Simulation summary

MoPtSe4 (space group No. 187)
functional: vdW-DF-cx
V/N: 20.6 Å3/atom

C15 ScAl2 (space group No. 227)
functional: PET-OMAD-S (machine-learned potential)
V/N: 17.8 Å3/atom

B2 TlCl
functional: PET-MAD-S 1.6 (machine-learned potential)
V/N: 28.3 Å3/atom
experimental value: volume = 29.68 Å³/atom (diffraction)

rock-salt LaSe (space group Fm-3m), at 6 GPa
functional: rev-vdW-DF2
V/N: 26.5 Å3/atom
experimental value: LaSe (Fm-3m) at ambient pressure: volume = 27.60 Å³/atom (diffraction)